Q: What does r²SCAN give for the (100) surface of TiTaSi4 (C2/m) (13.6 Å film)?
A: The surface energy is 1.6 J/m².

Task: estimate the GGA-PBEsol result for the (001) surface of Nb2VSi6 (C222) (13.0 Å film).
Answer: density of states within about 0.2 eV of the Fermi level 0.697 states/eV per atom

Task: estimate the PET-OMat-S (machine-learned potential) result for ordered Si$_{0.5}$Ge$_{0.5}$C (Cm, #8).
Answer: formation energy 0.1 eV per atom

Task: estimate the optB86b-vdW result for Ba$_2$HfPbO$_6$ (P4/mmm, #123).
Answer: calculated widest gap near the Fermi level 1.607 eV and calculated gap between filled and empty levels 1.607 eV

Experimentally, TiO2 (P42/mnm) has an ionisation energy of 7.36 eV (single crystal, (001) face, photoelectron spectroscopy).
Task: estimate the GGA-PBEsol result for the (001) surface of TiO2 (Pnma) (4.5 Å film).
Answer: ionization potential 6.4 eV

Q: What does r²SCAN give for the KHg$_2$(100) surface (Imma, #74) (thickness t = 5.1 Å) (remark: doubtful)?
A: The work function is 2.8 eV.

Task: estimate the GGA-PBEsol result for the CaF$_2$(111) surface (Fm$\bar{3}$m, #225) (thickness t = 6.2 Å).
Answer: mean distance to the nearest neighbour 2.328 Å, distance between the film's outermost nuclei 4.707 Å and shortest distance between two atoms 2.315 Å

Q: What does PW91 give for ordered Cs$_2$LiIn$_{0.5}$Ga$_{0.5}$Cl$_6$ (I4/mmm, #139) (remark: doubtful: it includes the strain energy of another functional's geometry)?
A: The formation energy is -1.9 eV per atom.

Experiment gives Li (Fm-3m) a volume of 21.35 Å³/atom (diffraction).
Q: What does GGA-PBEsol give for fcc Li?
A: The volume is 20 Å³ per atom.

Q: What does SCAN give for SnSi$_2$CGe$_2$ (Cm, #8)?
A: The calculated band gap is 0.0 eV.

Task: estimate the LDA result for the cubic ScN(110) surface (thickness t = 7.9 Å) (remark: doubtful: it includes the strain energy of another functional's geometry).
Answer: surface energy 3.2 J/m²

Task: estimate the GGA-PBE result for a (110) film of Mn2PdNi (about 8 Å thick (on the ordered crystal's own axes), with Cr for the outermost Mn).
Answer: density of states within about 0.2 eV of the Fermi level 1.071 states/eV per atom, spin polarisation near the Fermi level 28.48 % and largest spin moment on one atom 3.618 μB

Q: What does LDA give for a neutral B-on-Al antisite in AlBNP (P-6m2) (48-atom cell)?
A: The calculated gap between filled and empty levels is 0.083 eV.

Q: What does GGA-PBEsol give for the α-ZrSi(100) surface (thickness t = 10.4 Å)?
A: The surface energy is 2.6 J/m².

Task: estimate the RPBE result for ordered Sn$_{0.5}$Ge$_{0.5}$O$_2$ (P2$_1$/c, #14) (remark: doubtful: it includes the strain energy of another functional's geometry).
Answer: formation energy -1.1 eV per atom

Q: What does GGA-PBEsol give for the ordered MgS$_{0.8}$Te$_{0.2}$(100) surface (I$\bar{4}$m2, #119) (thickness t = 6.2 Å)?
A: The ionization potential is 5.0 eV.

Task: estimate the PET-OMat-S (machine-learned potential) result for a Ta-on-Zr substitution in Zr$_4$Co$_7$Ge$_6$ (Im$\bar{3}$m, #229) (1 out of 8).
Answer: substitution energy 1.3 eV

Q: What does PBE+D3 give for the KTl$_2$Bi(110) surface (Fm$\bar{3}$m, #225) (thickness t = 5.8 Å) (remark: doubtful)?
A: The work function is 3.0 eV.

Measurements on bulk BeO (P63mc) find a band gap of 10.6 eV.
Q: What does PW91 give for the wurtzite BeO(11$\bar{2}$0) surface (P6$_3$mc, #186) (thickness t = 8.1 Å)?
A: The calculated band gap is 6.0 eV.

Q: What does r²SCAN give for a Zn-on-B substitution (site 3 of 3) in GaB$_5$As$_6$ (Pmm2, #25) (1 out of 10)?
A: The calculated widest gap near the Fermi level is 0.554 eV and the calculated gap between filled and empty levels is 0.000 eV.

Q: What does GGA-PBE give for the LaCuOS(11$\bar{2}$0) surface (P$\bar{6}$m2, #187) (thickness t = 4.0 Å)?
A: The electron affinity is 1.8 eV.

Task: estimate the GGA-PBE result for the (11-20) surface of MgNiO2 (R-3m) (8.9 Å film).
Answer: largest spin moment on one atom 1.553 μB

Q: What does MACE-MPA-0 (machine-learned potential) give for MoSiC$_2$ (P6$_3$mc, #186)?
A: The volume is 12 Å³ per atom.

Task: estimate the LDA result for the B1 AgCl(001) surface (thickness t = 8.4 Å) (remark: doubtful: it includes the strain energy of another functional's geometry).
Answer: surface energy 0.4 J/m²